When InGaAlP3 [Imm2] is calculated with HSE06@PBE, the calculated largest gap near E_F is 2.205 eV and the calculated energy separation between the highest filled and lowest empty states is 2.205 eV.
When P substituting for S (site 1 of 4) in Cd3ZnS4 [P3m1] (under -2.4% of biaxial strain in the (0001) plane (on the ordered crystal's own axes), 6.25% P) is calculated with revPBE (remark: doubtful: the moment doesn't fit the electron count, so bands are partly filled on this k-mesh), the calculated largest gap near E_F is 0.481 eV and the calculated energy separation between the highest filled and lowest empty states is 0.000 eV.
When a neutral Br vacancy in trigonal AgKBr2 [P-3m1, #164] (36-atom host supercell) is calculated with DFT (LDA), the calculated largest gap near E_F is 1.676 eV and the calculated energy separation between the highest filled and lowest empty states is 0.000 eV.
We ran DFT (PBEsol) on V substituting for Mo in MoN2 [P63/mmc] (1 in 8) and found that its calculated largest gap near E_F is 0.865 eV and its calculated energy separation between the highest filled and lowest empty states is 0.000 eV.
Experimentally, Y2O3 (Ia-3) has a band gap of 5.5 eV. We ran HSE06@PBE on rhombohedral yttria (Y2O3) [R-3c, #167] and found that its calculated largest gap near E_F is 6.105 eV and its calculated energy separation between the highest filled and lowest empty states is 6.105 eV.
When monoclinic KSbSe2 [P2/c, #13] is calculated with DFT (PBE), the calculated largest gap near E_F is 1.152 eV and the calculated energy separation between the highest filled and lowest empty states is 1.152 eV.
We ran hybrid DFT (HSE06) on a neutral Si vacancy (site 1 of 7) in monoclinic ordered Ge0.125Si0.875 [C2/m, #12] (32-atom host supercell) (remark: doubtful: the cell, or its vacuum, may be too small for this result) and found that its calculated largest gap near E_F is 0.997 eV and its calculated energy separation between the highest filled and lowest empty states is 0.997 eV.
Experiment gives undoped SnO2 (rutile, P42/mnm) a band gap of 3.8 eV (powder, UV-vis-NIR diffuse reflectance). We ran hybrid DFT (HSE06) on a neutral Sn vacancy in tetragonal tin dioxide (SnO2) [I-42d, #122] (24-atom host supercell) and found that its calculated largest gap near E_F is 2.438 eV, its calculated energy separation between the highest filled and lowest empty states is 2.438 eV, its total magnetic moment per cell is 4 Bohr magnetons and its largest local spin magnetic moment μ_spin is 0.880 Bohr magnetons.
When Ce incorporated on the Y sublattice in rhombohedral AlIn2YO6 [R3, #146] (doped with 14.3% cerium) is calculated with HSEsol, the calculated largest gap near E_F is 3.074 eV, the total magnetic moment per cell is 1 Bohr magnetons and the largest local spin magnetic moment μ_spin is 0.910 Bohr magnetons.
We ran HSEsol on C substituting for N (site 2 of 4) in Mg2GeSiN4 [Pc] (1 in 16) and found that its calculated largest gap near E_F is 2.394 eV, its calculated energy separation between the highest filled and lowest empty states is 1.774 eV, its total magnetic moment per cell is 1 Bohr magnetons and its largest local spin magnetic moment μ_spin is 0.360 Bohr magnetons.
We ran DFT (PBEsol) on S substituting for Br in a sheet of MoAsBr (1 in 12) (remark: doubtful: the moment doesn't fit the electron count, so bands are partly filled on this k-mesh) and found that its calculated largest gap near E_F is 0.646 eV and its calculated energy separation between the highest filled and lowest empty states is 0.000 eV.
When Al incorporated on the Sn sublattice (next to 3 S and 3 Se) in trigonal Sn2TiS4Se2 [P3m1, #156] (doped with 12.5% aluminum) is calculated with hybrid DFT (HSE06), the calculated largest gap near E_F is 0.610 eV and the calculated energy separation between the highest filled and lowest empty states is 0.000 eV.
In experiments on Mg0.5Zn0.5O (alloy), the band gap is 4.5 eV (film, metastable solid solution). When N incorporated on the O sublattice (next to 1 Mg and 3 Zn) in orthorhombic ordered Mg0.5Zn0.5O [Pmn21, #31] (+1% equibiaxial strain parallel to (001), a {100} plane of the underlying tetragonal lattice, N doping level 25%) is calculated with hybrid DFT (HSE06), the calculated largest gap near E_F is 1.791 eV, the calculated energy separation between the highest filled and lowest empty states is 0.000 eV, the total magnetic moment per cell is 0.999 Bohr magnetons and the largest local spin magnetic moment μ_spin is 0.583 Bohr magnetons.
In the lab, undoped MgO (magnesia, Fm-3m) shows a band gap of 7.8 eV. We ran hybrid DFT (HSE06) on Cl incorporated on the O sublattice in rock-salt magnesium oxide (1 in every 16 substituted) (remark: doubtful: the moment doesn't fit the electron count, so bands are partly filled on this k-mesh) and found that its calculated largest gap near E_F is 5.395 eV, its calculated energy separation between the highest filled and lowest empty states is 0.000 eV, its total magnetic moment per cell is 0.750 Bohr magnetons and its largest local spin magnetic moment μ_spin is 0.015 Bohr magnetons.
In the lab, undoped Si3N4 (amorphous) shows a band gap of 5.0 eV (approximate value). We ran DFT (LDA) on a neutral Si vacancy in willemite-II silicon nitride [I-43d, #220] (28-atom host supercell) and found that its calculated largest gap near E_F is 3.353 eV and its calculated energy separation between the highest filled and lowest empty states is 0.000 eV.
We ran PBEsol0 on Si incorporated on the N sublattice in hexagonal H4NF [P63mc, #186] (1 in every 6 substituted) and found that its calculated largest gap near E_F is 5.556 eV, its calculated energy separation between the highest filled and lowest empty states is 0.000 eV, its total magnetic moment per cell is 1 Bohr magnetons and its largest local spin magnetic moment μ_spin is 0.106 Bohr magnetons.